DFT results

With PBEsol, we obtain for Ca2Pd2Mg in Immm (on the lattice of Ca2Pd2Ag) a computed band gap of 0.00 eV.
With GLLB-SC, we obtain for rhombohedral ordered Ga₀.₅Al₀.₅N in R3̄m, no. 166 (lattice parameters set to ScAlN₂ values) a computed band gap of 3.35 eV.
Calculations on cubic Mg₃PbSe₄ in P4̄3m, no. 215 with PBEsol yield a computed band gap of 1.34 eV.
With r2SCAN, we obtain for Be2C in Fm-3m (at 15 GPa) a computed band gap of 1.56 eV.
Calculations on wurtzite AlN (6 GPa) with PBEsol yield a computed band gap of 4.31 eV. When AlN (adamantine, P63mc) at ambient pressure is measured, the band gap is 6.2 eV (300 K).
With revTPSS, we obtain for rock-salt BaS a computed band gap of 2.25 eV. In experiments on it, the band gap is 3.8 eV (rock salt, indirect).
With HSE06@PBE, we obtain for cubic K₂Te in Fm3̄m, no. 225 (+2% [001] uniaxial strain) a computed band gap of 2.81 eV.
Calculations on rhombohedral NaO₂Tl in R3̄m, no. 166 (3 GPa) with PBE0@PBE yield a computed band gap of 2.54 eV.
With HSE06, we obtain for tetragonal PtS (+0.5% [001] uniaxial strain) a computed band gap of 1.63 eV. When PtS (tetragonal, B17, P42/mmc) is measured, the band gap is 0.64 eV (polycrystal, thermal gap, p-type).
With HSE06@PBE, we obtain for trigonal ordered Mg₀.₅Cd₀.₅Te in P3m1, no. 156 a computed band gap of 2.11 eV.
With MS2, we obtain for zinc-blende CdTe in F4̄3m, no. 216 a computed band gap of 1.02 eV. When it is measured, the band gap is 1.5 eV (sphalerite, at Γ).
With PBE0@PBE, we obtain for tetragonal AlB₂N₃ in I4̄m2, no. 119 (biaxially strained by +1.6% in the (001) plane) a computed band gap of 5.20 eV.
Calculations on orthorhombic BN in Fmm2, no. 42 (biaxially strained by +1% in the (010) plane) with GFN1-xTB (tight binding) yield a computed band gap of 3.71 eV. In the lab, unstrained BN (phase not stated) shows a band gap of 5.9 eV (298 K).
With r2SCAN, we obtain for B2 CoAl in Pm-3m (-1.6% biaxial strain in the (001) plane) a computed band gap of 0.00 eV. In experiments on unstrained CoAl (Pm-3m), the band gap is 0 eV (metallic, no gap).
Calculations on rhombohedral ordered ZnS₀.₅Te₀.₅ in R3m, no. 160 with HSE06@PBE yield a computed band gap of 1.11 eV. As measured, ZnS0.5Te0.5 (alloy) has a band gap of 2.36 eV.
Calculations on CsCl-type AlRh (4.5 GPa) with rev-vdW-DF2 yield a computed band gap of 0.00 eV.
With revTPSS, we obtain for WNbCSi in Pmm2 (on the lattice of WMoCSi) a computed band gap of 0.00 eV.
Calculations on CaSiF6 in Fm-3m with GW (G₀W₀@PBE) yield a computed band gap of 11.66 eV.
With HSE06@PBE, we obtain for Mg2SiO4 in Fd-3m a computed band gap of 6.95 eV. Experiment gives Mg2SiO4 (forsterite, Pnma) a band gap of 7.8 eV.
With PBE, we obtain for rhombohedral HgO₂Sr in R3̄m, no. 166 (biaxially strained by -0.75% in the (0001) plane) a computed band gap of 2.35 eV.
Calculations on rock-salt BrRb in Fm3̄m, no. 225 (4.5 GPa) with rSCAN yield a computed band gap of 5.40 eV. As measured, BrRb (NaCl structure, Fm-3m) at ambient pressure has a band gap of 7.2 eV.
Calculations on T2-MgAl2C2 in P-3m1 with HSE06 yield a computed band gap of 2.53 eV.
With HSE06, we obtain for cubic ordered CuI₀.₂₅Br₀.₇₅ in P4̄3m, no. 215 a computed band gap of 2.27 eV.
Calculations on cubic PdSbSc in F4̄3m, no. 216 (lattice parameters set to ScNiSb values) with PBEsol yield a computed band gap of 0.35 eV. When unstrained PdSbSc (F-43m) is measured, the band gap is 0.23 eV.